{"compound": "monoclinic Hf1 Se2 Te2 Zr1", "space_group": "P2/m, #10", "system": "2D form, 1 ML", "method": "rVV10", "cleavage energy [J/m2]": 0.39}
{"compound": "stishovite (SiO₂)", "system": "(100) surface plane, 8.4 Å thick film", "method": "HSE06@PBE", "computed band gap [eV]": 6.68, "experiment": "bulk SiO2 (P42/mnm): optical gap 8.75 eV (single crystal, 290 K, optical absorption threshold)"}
{"compound": "titanium ruthenium oxide TiRuO₄", "system": "(010)-oriented film, thickness ≈ 13 Å, indexed as {110} in the underlying tetragonal cell", "method": "WC", "density of states within about 0.2 eV of the Fermi level [states/eV per atom]": 0.541, "spin polarisation near the Fermi level [%]": -13.08, "largest spin moment on one atom [μB]": 0.508}
{"compound": "TaNb3P4", "space_group": "C2", "method": "HSEsol", "remark": "doubtful: it includes the strain energy of another functional's geometry", "energy of mixing from NbP and TaP in the I41md structure [meV/atom]": -1.422}